Calculated properties

LiHoSn (P63mc)
functional: r2SCAN
real part ε1 of the complex permittivity for 633 nm light: 2.2
imaginary relative permittivity (2nk) at 633 nm: 24

La3CrTi3O12 (P1)
functional: r2SCAN+U
net magnetic moment μ: 0.00 Bohr magnetons per atom

intermetallic Nb3Au (Cmmm)
functional: r2SCAN
volume: 17.7 Å³/atom
measured: Nb3Au (Pm-3n): volume 17.73 Å³/atom (diffraction)

Sr3Y(BO3)3 (R-3)
functional: r2SCAN
electron effective mass for density of states calculations: 0.57 mₑ
effective density of states at the conduction band edge at 300 K: 1.1e+19 cm^-3
energy difference between the first and second conduction bands: 0.47 eV
mh*: 8.9 mₑ
density of states effective mass of holes: 16 mₑ
Nv at 300 K: 1.6e+21 cm^-3

C4H4CoN2O10V4 (P21/m)
functional: HSE06
calculated min. direct gap: 1.64 eV

Ag2Ga5Al4 (C2/m)
functional: r2SCAN
mean Bader atomic volume of silver: 21.7 Å^3
mean Bader atomic volume of gallium: 19.1 Å^3
mean Bader atomic volume of aluminum: 13.5 Å^3

Ag2AuGaF6 (silver gold gallium fluoride) (C2/m)
functional: r2SCAN
volume: 14.0 Å³/atom

Sr2Cu3ZnGe4 (P-4m2)
functional: r2SCAN
shear modulus G: 40.7 GPa
elastic modulus (E): 104 GPa
negative ratio of transverse to axial strain: 0.28
calculated density: 6.40 g/cm³
bulk modulus: 76.7 GPa
AU: 0.14

intermetallic Ni2Zn2Al (Imma)
functional: r2SCAN
average net Bader charge per Ni atom: -0.99 e
average net Bader charge per Zn atom: 0.11 e
average net Bader charge per Al atom: 1.75 e

Li6 O6 Po1 (R-3m)
functional: HSE06
calculated min. direct gap: 3.15 eV
calculated SOC-corrected band gap: 3.19 eV
calculated direct band gap with SOC: 3.19 eV

Cd4Al6MoO16 (cadmium aluminum molybdenum oxide) (I-43m)
functional: r2SCAN shifted to the HSE06 gap
n(0): 1.72
electronic dielectric constant: 2.96
real part of the complex refractive index at 589 nm: 1.75
Vd: 39
photon energy at which the direct absorption coefficient reaches 1 μm⁻¹: 5.38 eV
calculated excess of the optical onset over the energy gap: 0.63 eV

CeRhSi (cerium rhodium silicide) (Pnma)
functional: r2SCAN
number of electrons in occupied 3p states per Si atom: 2.6
mean energy of the filled silicon 3p states measured from the valence band edge: -3.22 eV